Calculated properties

## Pd4Ag2AlGa in Pmmm, 1 + 1 superlattice
PBEsol results
average volume per atom: 14.8 A^3/atom

## Hf2B in R-3m, #166
TM results
near-Fermi-level density of states (DOS, window half-width ≈ 0.4 eV): 0.575 states/eV per atom

## Mn2Co2SiGe in P-6m2, 1 + 1 superlattice
r2SCAN results
remark: doubtful
average volume per atom: 12.3 A^3/atom

## L12 PbPt3 in Pm-3m, #221
PBEsol results
average volume per atom: 16.8 A^3/atom
observed: volume 16.71 Å³/atom (diffraction)

## Au2KP in I-42d, #122
r2SCAN results
average volume per atom: 30.6 A^3/atom

## α-InCuSe2
r2SCAN results
a-axis length: 5.804 Å
length of lattice vector c: 11.67 Å
mass per unit volume: 5.681 g/cm³
mean distance to the closest neighbouring atom: 2.472 Å
average nearest-neighbor distance around Se (CN = 4): 2.522 Å
observed: a = 5.789, c = 11.612 Å (chalcopyrite, 298 K), density 5.77 g/cm³ (chalcopyrite)

## NiCuNb in Imma, #74, superlattice with a 1 + 1 repeat
PBEsol results
mass per unit volume: 9.229 g/cm³
mean distance to the closest neighbouring atom: 2.514 Å
a-axis length: 4.749 Å
b: 4.834 Å
length of lattice vector c: 6.745 Å
average nearest-neighbor distance around Cu (CN = 6): 2.385 Å

## MnNb5 in Cmmm, #65
SevenNet-l3i5 (machine-learned potential) results
bulk modulus: 177 GPa

## Ni4Mn2NbTa in P4/nmm, #129, superlattice with a 2 + 2 repeat
PBEsol results
net magnetic moment μ: 0.54 Bohr magnetons per atom

## GaTi2C in R3m, #160
SevenNet-0 (machine-learned potential) results
Hill shear modulus: 64.71 GPa
Young's modulus (Voigt–Reuss–Hill average): 168.9 GPa
elastic modulus C11: 250.8 GPa
elastic modulus C12: 112.3 GPa
elastic modulus C13: 93.71 GPa
elastic modulus C33: 209.3 GPa

## SrBaCs2Sb2 in Pmma, #51, superlattice with a 2 + 2 repeat
mBEEF results
hole effective mass mh* harmonically averaged over directions: 1.494 m_e

## Pb2Mg2Sn2Te3Se3 in Pc, 2 + 2 superlattice
PET-OMat-S (machine-learned potential) results
formation energy per atom: -0.60 eV per atom